Simulation summary

Q: What does DFT (PBEsol) give for Hf₂GeSiTe₈ (Pmmm)?
A: The volume is 30.8 Å³ per atom.

Q: What does DFT (LDA) give for PbMgSeTe (P3m1)?
A: The volume is 33.3 Å³ per atom.

Task: estimate the DFT (PBE) result for NaInW₂O₈ (I4̄).
Answer: volume 12.5 Å³ per atom
Experimentally, NaInW2O8 (P2/c) has a volume of 12.27 Å³/atom (diffraction).

Q: What does DFT (PBEsol) give for Sc₆GaN₇ (Immm) (biaxially strained by -0.5% in the (001) plane)?
A: The volume is 10.9 Å³ per atom.

Task: estimate the r²SCAN+D3(BJ) result for Al2PAs (P-4m2).
Answer: volume 21.5 Å³ per atom

Task: estimate the DFT (PBE) result for IrNi₂Cu₂Al₅ (Cm) (biaxially strained by +1% in the (001) plane).
Answer: volume 14.1 Å³ per atom

Task: estimate the AM05 result for Hf₃Co₃GeSi₂ (P6̄).
Answer: volume 14.2 Å³ per atom

Q: What does DFT (PBEsol) give for NbZr₃O₈ (R3̄m)?
A: The volume is 10.7 Å³ per atom.

Q: What does optB86b-vdW give for NiAs-type MoN (external pressure of 2.5 GPa)?
A: The volume is 9.9 Å³ per atom.
When MoN (P63mc) at ambient pressure is measured, the volume is 10.01 Å³/atom (diffraction).

Q: What does GFN1-xTB (tight binding) give for hexagonal-diamond Ge?
A: The volume is 24.3 Å³ per atom.
In the lab, Ge (Fd-3m) shows a volume of 22.64 Å³/atom (298 K, diffraction).

Task: estimate the DFT (PBEsol) result for LiInSe₂ (P4̄m2).
Answer: volume 25.7 Å³ per atom

Task: estimate the DFT (LDA) result for tetragonal zircon BiVO₄ (ε_[110] = +1.2%, uniaxial).
Answer: volume 14.1 Å³ per atom
In experiments on unstrained BiVO4 (I41/amd), the volume is 14.63 Å³/atom (diffraction).

Task: estimate the DFT (r2SCAN) result for Ru2Co2NiSi10 (R3m).
Answer: volume 13.5 Å³ per atom

Q: What does PBE+D3(BJ) give for W₃SnS₄Te₄ (P3m1)?
A: The volume is 21.7 Å³ per atom.

Task: estimate the SevenNet-0+D3(BJ) (machine-learned potential) result for InAlO₃ (R32) (R32-type order, 12% pairs of dissimilar atoms).
Answer: volume 10.8 Å³ per atom

Q: What does DFT (PBE) give for BaSrTiRuO6 (P4mm) (-2.25% biaxial strain in the (110) plane)?
A: The volume is 12.3 Å³ per atom.